Calculated properties

Q: What does PBEsol+D3(BJ) give for CaMg₂CdO₄ (space group Cmmm) (+3% biaxial strain in the (001) plane)?
A: The calculated minimum direct energy gap is 2.492 eV.

Q: What does LDA (VWN) give for Y₂CuO₂ (space group I4/mmm)?
A: The electronic density of states near the Fermi level (within about 0.2 eV) is 0.236 states/eV per atom.

Task: estimate the PBEsol result for ZnY₂ScN (space group P4/mmm).
Answer: basal-plane ρλ 16.98 10⁻¹⁶ Ω m², ρλ along the c-axis 16.65 10⁻¹⁶ Ω m², ν_VRH 0.224, longitudinal wave velocity of the polycrystalline aggregate 5.911 km s⁻¹, polycrystalline transverse sound velocity 3.525 km s⁻¹ and Debye temperature ΘD from the average sound velocity 431.7 K

Task: estimate the HISS result for ordered Be₂Zr₀.₅Ti₀.₅ (space group Immm) (+0.5% biaxial strain in the (001) plane).
Answer: volume 12.4 Å^3/atom

Q: What does r²SCAN give for BaTeI (space group Immm)?
A: The calculated band-gap energy is 1.24 eV.

Q: What does PBEsol give for KAg₂CuO₂ (space group I4/mmm)?
A: The softest optical mode frequency at q = 0 (negative if unstable) is 33.93 1/cm.

Task: estimate the r²SCAN result for AuAg₄Sb (space group P2/m).
Answer: volume 18.7 Å^3/atom

Task: estimate the PBEsol+DMFT result for IrCo₇ (space group Fm3̄m).
Answer: largest local d moment surviving at long times in the paramagnet 0.983 μB, max. instantaneous d moment 1.688 μB and quasiparticle mass enhancement 2.210

Q: What does r²SCAN give for Sc₂TeSeH₂ (space group P6̄m2)?
A: The average electron effective mass is 0.30 m_0.

Task: estimate the r2SCAN-L result for Hf₃B₄ (space group Immm).
Answer: electronic density of states near the Fermi level (within about 0.2 eV) 0.302 states/eV per atom

Task: estimate the LDA result for delafossite PdCoO₂ (space group R3̄m).
Answer: electronic density of states near the Fermi level (within about 0.2 eV) 0.255 states/eV per atom and mean Fermi speed 3.481 10⁵ m/s

Task: estimate the vdW-DF3-opt2 result for Mg₂Zn₂STe₃ (space group Cm).
Answer: directionally averaged hole effective mass (harmonic mean) 0.300 m_0

Q: What does r2SCAN-L give for NiSnF₆ (space group R3̄) (-1% uniaxial strain along [0001])?
A: The volume is 12.7 Å^3/atom.
Experiment gives unstrained NiSnF6 (R-3) a volume of 13.18 Å³/atom (diffraction).

Task: estimate the HSE06+D3(BJ) result for ordered InSe₂.₅S₀.₅ (space group P1) (+2% uniaxial strain along [001], other dimensions held).
Answer: softest optical mode frequency at q = 0 (negative if unstable) 37.33 1/cm

Q: What does r²SCAN give for BaCuAuF₆ (space group C2)?
A: The softest optical mode frequency at q = 0 (negative if unstable) is 59.06 1/cm.

Task: estimate the PBEsol+U+SOC result for ScZrTi₂P₂ (space group I4mm).
Answer: electronic density of states near the Fermi level (within about 0.2 eV) 0.721 states/eV per atom